First-principles data

wurtzite BAs by HSE06 → theoretical least direct gap 2.98 eV [lab value: BAs (zinc blende, F-43m): smallest direct gap 4.12 eV (300 K, spectroscopic ellipsometry)]